FeTa4Ge in P4/mcc, No. 124 by DFT-r2SCAN => ρ 14.45 g cm⁻³, formation energy ΔEcp relative to the most competing phases 44 meV atom⁻¹, cohesive energy 6.93 eV/atom, electronic DOS g(EF) 0.57 per eV per atom
Mg5TeO6(TeO3)2 in P3 by r²SCAN+rVV10 => ρ 4.58 g cm⁻³, formation energy ΔEcp relative to the most competing phases 33 meV atom⁻¹, cohesive energy 4.68 eV/atom
AuZn in P63/mmc by DFT-PBE => V/N 18.7 Å³ per atom; vs observed: AuZn (Pm-3m): volume = 15.58 Å³/atom (diffraction)
Na3PO4 in Pmn2_1, No. 31 by DFT-PBE => V/N 14.1 Å³ per atom
FeWO4Cl in P4/nmm by r²SCAN+rVV10 => V/N 16.3 Å³ per atom
hexagonal GeSb4Te7 by optB86b-vdW => net magnetic moment μ 0.00 Bohr magnetons per atom
CuDyGe in P6_3mc, No. 186 by DFT-PBE (remark: 4f levels left out) => calculated energy gap 0.00 eV
ordered Ta2.5Nb0.5Mn3C in I4_1md, No. 109 by DFT-r2SCAN => largest atomic magnetic moment 3.19 μ_B, magnetic polarization J 0.26 T, magnitude of the spin polarisation P at the Fermi energy 12 %, energy by which FM order is favored over the best competing order -90 meV per magnetic atom
double perovskite MoMnBa2O6 by r²SCAN+U => net magnetisation per magnetic atom with non-collinear spins allowed 0.00 μ_B
FeMnLaGe2 in I-4m2, No. 119 by DFT-r2SCAN => V/N 18.9 Å³ per atom
YbZnGe in P63/mmc by DFT-r2SCAN => E_f -0.65 eV/atom
Cs2HfZrTe6 in Fm-3m by DFT-r2SCAN => calculated energy gap 0.00 eV
P4TeS4 in P-1, No. 2 by r²SCAN+D4 => net magnetic moment μ 0.00 Bohr magnetons per atom
AuTm in Cmcm, No. 63 by DFT-PBEsol (remark: 4f moments left out) => net magnetic moment μ 0.00 Bohr magnetons per atom
half-Heusler BeLiAs by r²SCAN+rVV10 => E_f -0.51 eV/atom
NH4SnI5 in P-42m, No. 111 by DFT-r2SCAN => E_f -0.41 eV/atom